| formula | symmetry | method | remark | result | observed |
|---|---|---|---|---|---|
| layered perovskite Nb₂O₇Sr₂ | No. 36 | PBE+D3 | - | a 3.964 Å; b-axis length 26.796 Å; lattice parameter c 5.742 Å | a = 3.933, b = 26.726, c = 5.683 Å (on the paper's own axes) |
| celestine (SrSO4) | Pnma | r²SCAN0 | - | optical dielectric constant 2.55 | - |
| antifluorite Na2Se | Fm-3m | r²SCAN+D3 | - | heat of formation -1.29 eV atom⁻¹ | formation enthalpy -343.2 kJ/mol, or -1.186 eV/atom |
| B₄Li₂O₇ | No. 110 | r2SCAN | - | optical dielectric constant 2.51 | - |
| mullite-type Bi₂Fe₄O₉ | - | rVV10 | - | spin magnetic moment of Fe 3.44 Bohr magnetons; spin magnetic moment of O 0.32 Bohr magnetons | ordered moment 3.52 μB (single crystal, for Fe, 15 K, single-crystal neutron diffraction) |
| wurtzite MgTe | - | HSEsol | - | atomic volume 33.1 Å³ per atom | volume 33.00 Å³/atom (diffraction) |
| B2 IrY | No. 221 | r²SCAN+D3 | - | a 3.400 Å | a = 3.4 Å |
| stannite Cu₂GeSe₄Zn | No. 121 | LAK | - | atomic volume 22.9 Å³ per atom | volume 21.73 Å³/atom (diffraction) |
| F₆GdK₃ | No. 14 | vdW-DF-cx | without LO-TO splitting | highest-frequency Γ mode without LO–TO splitting 448 cm^-1 | - |
| Au₂Hf | No. 139 | rev-vdW-DF2 | - | heat of formation -0.60 eV atom⁻¹ | - |
| CdCl₂ | No. 166 | r²SCAN0 | the highest of several in any direction | ωLO(q → 0) 239 cm^-1 | - |
| BaMn2As2 | I4/mmm | HSE06+D3 | in its own antiferromagnetic order | net magnetic moment μ 0.00 μB/atom | - |
| Cu2CoSnS4 | I-42m | OFR2 | - | heat of formation -0.39 eV atom⁻¹ | - |
| fcc Sr | - | BLYP | - | net magnetic moment μ 0.00 μB/atom | - |
| PbF2 | Fm-3m | BEEF-vdW | - | atomic volume 18.6 Å³ per atom | volume 17.38 Å³/atom (diffraction) |
| NdO₄V | No. 141 | r²SCANh | the highest of several in any direction | ωLO(q → 0) 974 cm^-1 | - |